wurtz-stannite ZnCu2SiS4 by r2SCAN => r2SCAN electronic dielectric constant 6.57
AgZn2BO4 in I-42m by r2SCAN => V/N 10 Å³/atom
Ru4TaSc3 in I4/mmm, no. 139 by r2SCAN => V/N 16 Å³/atom
Sc4C3 in I-43d by HSE06 => computed direct band gap 0.97 eV
IrS2 in P-3m1, no. 164 by r2SCAN => formation enthalpy -0.4 eV/atom; vs experiment: IrS2 (Pnma): formation enthalpy -133.1 kJ/mol (298.15 K)
InNaS2 in R-3m, no. 166 by r²SCAN+rVV10 => modulus of rigidity 35 GPa, Young's modulus 86 GPa
YSeBr in Pmmn, no. 59 by r2SCAN => modulus of rigidity 13 GPa, Young's modulus 32 GPa
AgCs2F4 in Cmce, no. 64 by r2SCAN (remark: the magnetic order is undecided) => net magnetization 0.1 μB per atom; vs experiment: saturation moment per atom 0.1286 μB (saturation magnetization)